Compound  Symmetry  System  experiment  Functional  Remark  Result
TiSn2S3Se3  P3m1  -  -  rVV10  without LO-TO splitting  highest-frequency Γ mode without LO–TO splitting 314 1/cm
ZnLaSi  P-6m2, #187  -  -  HSE  -  V/N 22.7 Å³ per atom
ordered GaSb<sub>0.75</sub>P<sub>0.25</sub>  P-43m, #215  -  -  HSE  -  theoretical VBM–CBM gap 0.55 eV
cadmium cyanamide  R-3m, #166  +1% biaxial strain parallel to (0001)  unstrained CdCN2 (R-3m): volume 13.10 Å³/atom (diffraction)  rev-vdW-DF2  -  V/N 13.7 Å³ per atom